Simulation summary

Within LDA, orthorhombic ordered Bi2Te1.5S1.5 (Pmn2_1, #31) is found to have a calculated bandgap energy of 0.63 eV. As measured, Bi2Te1.5S1.5 (alloy, R-3m) has a band gap of 0.2 eV (ARPES at 10-80 K).
rhombohedral ordered Mg0.75Zn0.25S0.75Te0.25 (R3m, #160) was studied in HSE, where its calculated bandgap energy equals 2.76 eV.
tetragonal TaNaLi2S4 (P-42m, #111) (ε_biax = +4.5% in the (001) plane) was studied in GW (G0W0@HSE06), where its calculated bandgap energy equals 6.05 eV.
Within DD-r2SCANH, tetragonal Ca2Ba2As2O (I4/mmm, #139) is found to have a calculated bandgap energy of 1.49 eV.